Calculated properties

Task: estimate the PBEsol result for a wurtzite (2H) Al2AsP layer 20 µm thick with a dopant density of 4 × 10^15 cm^-3.
Answer: formation energy relative to the binaries 10.5 meV atom⁻¹

Q: What does r2SCAN+rVV10 give for a Cl4Cs2Pd(301) slab in I4/mmm?
A: The surface formation energy is 0.21 J m-2.

Task: estimate the RPBE result for Pd3Rh/Rh/Pt(111) at +2% strain.
Answer: d-band center εd -1.97 eV

Q: What does r2SCAN+rVV10 give for FInO in Fddd?
A: The theoretical Eg is 2.16 eV.

Task: estimate the r2SCAN result for C2EuNi in Amm2.
Answer: V/N 13.2 Å³/atom

Task: estimate the r2SCAN result for MgN6TiW3 in P-31m.
Answer: V/N 10.3 Å³/atom

Task: estimate the RPBE result for the (010) surface of Th2Ru2Al in C2/c.
Answer: N adsorption energy (RPBE) -1.62 eV

Q: What does r2SCAN give for N2PaRa in R-3m?
A: The mass density is 10.52 g/cm3, the cohesion energy is 5.72 eV per atom and the DOS at EF is 0.445 per eV per atom.

Task: estimate the r2SCAN result for a LaReSi(001) slab in P4/nmm.
Answer: WF 2.33 eV

Experimentally, SrHCl (P4/nmm) has a density of 3.52 g/cm³ (PbFCl type).
Task: estimate the r2SCAN result for SrHCl in P4/nmm.
Answer: mass density 3.51 g/cm3, energy relative to competing phases -49 meV atom⁻¹ and cohesion energy 3.63 eV per atom

Q: What does r2SCAN give for an IrPS(010) slab in Pca21?
A: The surface formation energy is 1.11 J m-2.

Task: estimate the r2SCAN+U result for a neutral O vacancy in RbCoO2 in I-42d.
Answer: change in total cell magnetization due to one vacancy 0.00 Bohr magnetons

Task: estimate the PBE result for HfN on nitride planes Al·Al·Al·Al·Al·Al·Al·Al·Al·Al on GaN at −2% strain, Al in channel plane 6 (remark: planes in order from the GaN).
Answer: smallest buckling amplitude among the nitride planes 0.60 Å, 2DEG depth z_2DEG 12.8 Å and intersubband spacing 0.200 eV

Task: estimate the r2SCAN result for ZrPt2Zn in Fm-3m.
Answer: formation enthalpy -0.90 eV per atom

Task: estimate the r2SCAN result for C3Ho2Mo2 in C2/m (remark: 4f moments left out).
Answer: net magnetic moment μ 0.00 Bohr magnetons per atom

Task: estimate the r2SCAN ΔSCF with a full core hole result for the CH3-functionalized Si surface made up of H-Si-Si-CH3 dimers.
Answer: shift in 2p binding energy of the Si atom on the right 0.31 eV

Task: estimate the PBE spin-spin tensor result for 3C-SiC:NV⁻ with one back C at an applied strain of (−1.1, −2, −2)%.
Answer: axial ZFS parameter 2128 MHz and zero-field splitting parameter E 449 MHz

Task: estimate the r2SCAN+rVV10 result for β-Li3O4Ta.
Answer: mass density 6.00 g/cm3, energy relative to competing phases -29 meV atom⁻¹ and cohesion energy 5.82 eV per atom

Q: What does r2SCAN give for KCdPO4 in I-4?
A: The formation enthalpy is -2.15 eV per atom.

Q: What does r2SCAN give for AlLuO3 in R3c?
A: The net magnetic moment μ is 0.00 Bohr magnetons per atom.

Q: What does r2SCAN+rVV10 give for a CTlZr2 MAX phase(10-12) slab?
A: The WF is 3.32 eV.

When BaH2O2 (P21/c) is measured, the volume is 12.36 Å³/atom (50 K, diffraction).
Q: What does r2SCAN+rVV10 give for BaH2O2 in Cm?
A: The V/N is 13.4 Å³/atom.

Task: estimate the r2SCAN+rVV10 result for thiogallate-type Al2CdS4.
Answer: net magnetic moment μ 0.00 Bohr magnetons per atom

Q: What does r2SCAN+rVV10 give for Ag3Cl2I in Cmcm?
A: The formation enthalpy is -0.52 eV per atom.

Q: What does r2SCAN+rVV10 give for a tetragonal Pt2Si(001) slab?
A: The surface formation energy is 1.85 J m-2.

Q: What does r2SCAN+rVV10, against HSE06's band edges give for the hydrogen interstitial (H(i)) in Na2S3Sn2 in C2/c?
A: The donor CTL below the CB minimum is 0.54 eV, the Hi acceptor level above the VBM is 0.93 eV and the depth of the defect's deepest level from the nearer band edge is 0.54 eV.

Q: What does r2SCAN+rVV10 give for m-GaTe?
A: The net magnetic moment μ is 0.00 Bohr magnetons per atom.

Q: What does r2SCAN give for HHo4Ir4Ru4Si8 in Fmm2 (NM calculation)?
A: The formation enthalpy is -1.04 eV per atom.

Q: What does r2SCAN+U give for Ca3CoScO6 in R-3c?
A: The V/N is 11.5 Å³/atom.

Task: estimate the optB86b-vdW result for Y3PtTeBr2 in R3m.
Answer: V/N 28.0 Å³/atom

Q: What does r2SCAN give for InSe: monolayer InSe with 1 Au and 2 O added, and 1 Se removed, structure b30d55?
A: The E_rel (start = 0) is -3.56 eV.

Q: What does r2SCAN give for GdScCBr in R3m?
A: The mass density is 6.33 g/cm3, the energy relative to competing phases is 36 meV atom⁻¹, the cohesion energy is 5.37 eV per atom and the DOS at EF is 0.31 per eV per atom.